We ran PBE on the (010) surface of Al5InN6 (C2/m) (13.3 Å film) and found that its theoretical energy gap is 0.42 eV.

We ran HSE06 on a (010)-oriented surface of TaVO5 (P21/m) (9.3 Å slab) and found that its theoretical energy gap is 2.62 eV.

We ran LDA on a sheet of TaSTe (R3m) (1 layer) and found that its theoretical energy gap is 0.00 eV.

When the (010) surface of SnGeTe2 (Cm) (4.3 Å film) is calculated with HSE06, the theoretical energy gap is 0.89 eV.

We ran rSCAN on a 2D slab of YOI (P4/nmm) (1-layer) and found that its theoretical energy gap is 3.94 eV.

When a (110)-oriented surface of zinc blende GaAs (6.1 Å slab) is calculated with HSE06@PBE, the theoretical energy gap is 0.90 eV. Experiment gives bulk GaAs (sphalerite, F-43m) a band gap of 1.42 eV (298 K).

When CaF2 (Pmc21) is calculated with HSE06@PBE, the theoretical energy gap is 8.77 eV. As measured, CaF2 (Fm-3m) has a band gap of 12.0 eV (298 K).

We ran HSE06@PBE on c-BN and found that its theoretical energy gap is 5.86 eV. Experiment gives it a band gap of 6.4 eV (cubic).

We ran r2SCAN+rVV10 on a 2D slab of GaAlO3 (R3m) (2-layer slab) and found that its theoretical energy gap is 0.00 eV. In the lab, GaAlO3 (alloy, R-3c) shows a band gap of 6.45 eV (film, XPS energy-loss onset).

We ran HSE06@PBE on SnSSe (P63mc) and found that its theoretical energy gap is 1.19 eV. In the lab, SnSSe (alloy, P-3m1) shows a band gap of 1.59 eV (nanostructure, diffuse reflectance).

When a (010)-oriented surface of AgTlSe (Pnma) (7.0 Å slab) is calculated with PBE, the theoretical energy gap is 1.12 eV.

When a (001)-oriented surface of rutile HfO2 (6.4 Å slab) is calculated with HSE06@PBE, the theoretical energy gap is 5.79 eV. In the lab, bulk HfO2 (phase not stated) shows a band gap of 5.68 eV.

We ran PBE+D3(BJ) on CdZn4S4Te (R3m) and found that its theoretical energy gap is 0.29 eV.

When the (100) surface of Ti5C2N3 (C2/m) (13.1 Å film) is calculated with PBEsol, the theoretical energy gap is 0.00 eV.

When a (010)-oriented surface of Na2Zn2S3 (P21/c) (7.1 Å slab) is calculated with HSE06@PBE, the theoretical energy gap is 3.49 eV. Experiment gives bulk Na2Zn2S3 (C2/c) a band gap of 3.6 eV (powder, diffuse reflectance).

When Al2InGa3N6 (P31m) is calculated with HSE06@PBE, the theoretical energy gap is 3.36 eV.